In the lab, SiC (R3m) shows a volume of 10.34 Å³/atom (27-layer polytype, diffraction). At the GFN1-xTB (tight binding) level, 27R-silicon carbide shows a mean atomic volume of 11.3 A^3/atom.

According to CHGNet 0.3.0 (machine-learned potential), Mo$_4$MnGaSe$_8$ (#216) ((111)-plane biaxial strain: -2%) has a mean atomic volume of 20.3 A^3/atom.

According to OFR2, Nb$_2$BiN$_6$ (#12) (remark: doubtful: it includes the strain energy of another functional's geometry) has an E$_f$ of 0.25 eV per atom.

Experiment gives unstrained AgGaS2 (chalcopyrite, I-42d) a band gap of 2.76 eV. According to DFT-HSE06, silver gallium sulfide (#156) (lattice parameters set to AgAlS$_2$ values) has a calculated energy gap of 1.82 eV.

At the DFT-r2SCAN level, Ta$_3$B$_4$ (#71) (under uniaxial strain of -0.75% in the [001] direction) shows a longest B bond length in the first coordination shell of 1.843 angstrom and a strain averaged over the two transverse directions of 0.173 %.

According to DFT-r2SCAN, AgCuTeO$_4$ (#82) has a reflectance R at λ = 589 nm of 10.04 %, a refractive index n (λ = 589 nm) of 1.737, a refractive index n (λ = 193 nm) of 1.592 and an extinction coefficient at 193 nm of 0.837.

Experiment gives unstrained Ba2In2O5 (Ima2) a volume of 16.97 Å³/atom (diffraction). According to SevenNet-0+D3(BJ) (machine-learned potential), orthorhombic barium indate (under uniaxial strain of -2% in the [010] direction) has a mean atomic volume of 17.3 A^3/atom.

At the SevenNet-l3i5 (machine-learned potential) level, Cs$_2$Cu$_2$Cd$_2$Se$_3$S (#8) (under uniaxial strain of +2.25% in the [100] direction) shows a mean atomic volume of 31.0 A^3/atom.

According to TPSS, LaPdPb (#187) has an E$_f$ of -0.68 eV per atom.

According to DFT-HSE06, CdFeC$_2$O$_6$ (#148) (FM) has a magnetic moment per atom of 0.40 μB per atom.

According to DFT-PBEsol, Mg2MnSe3 (Imm2) (at 1 GPa) has a maximum atom-resolved spin moment of 4.231 μ_B, a MAE (positive for easy axis) of -0.013 meV/atom, an E$_{MCA}$/V (easy axis positive) of -0.084 MJ/m³ and a m$_L$ (most magnetic element) of 0.011 μ_B.

According to SevenNet-0 (machine-learned potential), BaIr$_2$Ga$_5$ (#71) has a bulk modulus of 52 GPa.